Computed values

In the lab, Os (P63/mmc) shows a volume of 13.98 Å³/atom (diffraction). Calculations on hexagonal close-packed Os with vdW-DF3-opt2 yield an atomic volume of 14.1 Å3/atom.
Measurements on Pb3O4 (P42/mbc) find a volume of 18.20 Å³/atom (293 K, diffraction). Calculations on tetragonal Pb₃O₄ with vdW-DF3-opt2 yield an atomic volume of 18.9 Å3/atom.
In the lab, As4S3 (Pnma) shows a volume of 26.08 Å³/atom (diffraction). With RPBE, we obtain for dimorphite (As₄S₃) in Pnma (remark: it relaxed far from the starting structure) an atomic volume of 51.5 Å3/atom.
As measured, Na7Co2O6 (C2/c) has a volume of 14.47 Å³/atom (diffraction). With LDA, we obtain for monoclinic Na₇Co₂O₆ in C2/c an atomic volume of 13.2 Å3/atom.
With AM05, we obtain for tetragonal LuNi₂B₂C in I4/mmm an atomic volume of 10.2 Å3/atom.
Experiment gives Bi2ZnB2O7 (Pba2) a volume of 12.13 Å³/atom (293 K, diffraction). With GGA-PBEsol, we obtain for orthorhombic Bi₂ZnB₂O₇ in Pba2 an atomic volume of 12.1 Å3/atom.
When ZnAl2O4 (Fd-3m) is measured, the volume is 9.46 Å³/atom (diffraction). Calculations on ZnAl₂O₄ spinel in Fd3̄m with rev-vdW-DF2 yield an atomic volume of 9.6 Å3/atom.
As measured, Ba3MgTa2O9 (P-3m1) has a volume of 13.65 Å³/atom (diffraction). Calculations on trigonal Ba₃MgTa₂O₉ in P3̄m1 with HSEsol yield an atomic volume of 13.3 Å3/atom.
With rev-vdW-DF2, we obtain for tetragonal Re₂Al in I4/mmm an atomic volume of 14.3 Å3/atom.
As measured, NdN (Fm-3m) has a volume of 17.08 Å³/atom (diffraction). Calculations on NdN in Fm-3m with revPBE yield an atomic volume of 17.5 Å3/atom.
When Bi2O3 (P21/c) is measured, the volume is 16.47 Å³/atom (diffraction). With B3LYP, we obtain for α-Bi₂O₃ an atomic volume of 18.1 Å3/atom.
In the lab, NaBr (Fm-3m) shows a volume of 26.65 Å³/atom (305 K, diffraction). Calculations on NaCl-type NaBr with rVV10 yield an atomic volume of 26.3 Å3/atom.
With r2SCAN0, we obtain for CdSc2S4 in Fd-3m an atomic volume of 22.2 Å3/atom.
When Ba(IO3)2·H2O (C2/c) is measured, the volume is 14.91 Å³/atom (diffraction). With vdW-DF3-opt2, we obtain for monoclinic Ba(IO₃)₂·H₂O in C2/c an atomic volume of 14.6 Å3/atom.
Experimentally, CuCl2 (C2/m) has a volume of 21.92 Å³/atom (diffraction). With GGA-PBE, we obtain for tolbachite (CuCl₂) an atomic volume of 28.3 Å3/atom.
When LuPd3 (Pm-3m) is measured, the volume is 16.35 Å³/atom (diffraction). With r²SCAN, we obtain for LuPd3 in Pm-3m an atomic volume of 16.9 Å3/atom.
As measured, Ca4PrO(BO3)3 (Cm) has a volume of 13.05 Å³/atom (296 K, diffraction). With r2SCAN+D3, we obtain for monoclinic Ca₄PrO(BO₃)₃ in Cm an atomic volume of 12.7 Å3/atom.
Experiment gives CaZrO3 (Pm-3m) a volume of 12.99 Å³/atom (diffraction). Calculations on cubic CaZrO3 in Pm-3m with GGA-PBEsol yield an atomic volume of 13.8 Å3/atom.
With revPBE+D3, we obtain for filled skutterudite EuRu₄Sb₁₂ an atomic volume of 23.1 Å3/atom.
Measurements on Ag8GeS6 (Pna21) find a volume of 19.99 Å³/atom (diffraction). With r²SCAN, we obtain for orthorhombic Ag₈GeS₆ in Pna2₁ an atomic volume of 20.1 Å3/atom.
Calculations on B2 YCu with BEEF-vdW yield an atomic volume of 21.4 Å3/atom.
When CsI (Pm-3m) is measured, the volume is 47.62 Å³/atom (diffraction). Calculations on CsCl-type CsI in Pm3̄m with r2SCAN+D4 yield an atomic volume of 48.1 Å3/atom.
Experiment gives LiBr (Fm-3m) a volume of 20.81 Å³/atom (diffraction). With PBEsol, at 300 K with vibrations, on the crystal relaxed again in that, we obtain for rocksalt LiBr in Fm3̄m an atomic volume of 20.8 Å3/atom.
Calculations on cubic Co₂MnGe in Fm3̄m with r²SCAN yield an atomic volume of 11.5 Å3/atom.